First-principles data

| compound | space group | system | experimental value | theory | remark | mean atomic volume [Å³ per atom] |
|---|---|---|---|---|---|---|
| Be3CdS3Se | Pmm2 | [100] axis strained uniaxially by +3% | - | DFT (r2SCAN) | - | 17.8 |
| ordered Ba0.2Sr0.8O | C2/m | - | - | PET-OMAD-S (machine-learned potential) | - | 17.6 |
| CsCl-type LiPd | Pm-3m | +2% biaxial strain in the (111) plane | unstrained LiPd (Pm-3m): volume = 13.19 Å³/atom (diffraction) | PET-MAD-S 1.6 (machine-learned potential) | - | 13.4 |
| Al2GeN4Zn | Pm | - | - | r²SCANh | - | 10.8 |
| Al3TaTi2 | Cmmm | - | - | r²SCAN+SOC | - | 16.1 |
| CdCsO4RbZn2 | Cm | - | - | DFT (PBEsol) | - | 16.5 |
| AlLa2NSr | P4/mmm | - | - | DFT (PBEsol) | - | 26.1 |
| AuCuPdSn2 | P3m1 | - | - | PET-OMat-S (machine-learned potential) | - | 19.8 |
| AgAlSSe | I212121 | - | - | DFT (r2SCAN) | - | 22.8 |
| AlPS2Se2 | P1 | - | - | DFT (r2SCAN) | - | 24.9 |
| ordered MgS0.5Te0.5 | P3m1 | - | - | PET-OMAD-S (machine-learned potential) | - | 27.5 |
| ordered In0.25Ga0.75P0.75Sb0.25 | P3m1 | - | - | optPBE-vdW | - | 24.7 |
| Cl2F2La2Se | R-3m | [1-100] axis strained uniaxially by +1.2% | - | r²SCAN+D3(BJ) | - | 22.7 |
| B2NP | P-4m2 | - | - | PET-OMat-S (machine-learned potential) | - | 8.8 |
| MgPt2SrTa | I-4m2 | - | - | r²SCAN+SOC | - | 21.5 |
| ordered Hf0.5Ti0.5NbGe | I4mm | - | - | r²SCAN+SOC | - | 17.6 |
| B6C | R-3m | - | B6C (Cmcm): volume = 8.21 Å³/atom (diffraction) | DFT (PBEsol) | - | 7.7 |
| scheelite-type BaO4W | I41/a | - | - | PET-OMAD-S (machine-learned potential) | - | 16.5 |
| InLiSeSnTe3 | P1 | - | - | DFT (r2SCAN) | - | 33.6 |
| NSc2Sn | Immm | - | - | PET-OMAD-S (machine-learned potential) | doubtful: it relaxed to a cell whose proportions differ from the given one's by over 8% | 18.7 |
| CaHfIr2Zr | I-4m2 | - | - | HSE12s | - | 22.1 |
| Co2Ge2La | I4/mmm | - | - | WC | - | 16.7 |
| 1T-PtS2 | - | - | volume = 18.26 Å³/atom (diffraction) | SCAN+rVV10 | - | 18.9 |
| GaInS2Te2Zn | P1 | - | - | DFT (PBEsol) | - | 26.3 |
| CN3TaW3 | Pmm2 | - | - | DFT-LDA | - | 10.1 |
| AuBaSiZn2 | I4mm | - | - | PET-OMat-S (machine-learned potential) | - | 22.1 |
| Ga2SSeTe2Zn | P1 | - | - | DFT (r2SCAN) | - | 26.7 |
| 1T-HfSe2 | - | [11-20] axis strained uniaxially by -1.6% | - | rev-vdW-DF2 | - | 24.6 |
| AgNbTiW | Pmmm | - | - | rev-vdW-DF2 | - | 16.8 |
| Si4GeSn3 | Cmm2 | +1.5% biaxial strain in the (001) plane | - | DFT (PBEsol) | - | 25.7 |
| ordered Sn0.5Ge0.25Si0.25 | Cm | - | - | WC | - | 22.0 |
| AgAl4Au4Sr2Zn | C2/m | - | - | DFT (PBEsol) | - | 20.5 |